Calculated properties

compound & symmetry & measured & functional & result \\
\hline
Heusler SnNi$_2$Li & - & volume = 13.25 Å³/atom (diffraction) & DFT-PBE & volume 13.6 Å³ per atom \\
Sn5Ge5Si2 & Cm & - & DFT-PBE & lattice constant a 18.71 Å; lattice constant b 4.271 Å; lattice constant c 8.651 Å; density 5.001 g/cm³; mean distance to the nearest neighbour 2.549 Å; β of the conventional cell 103.3 ° \\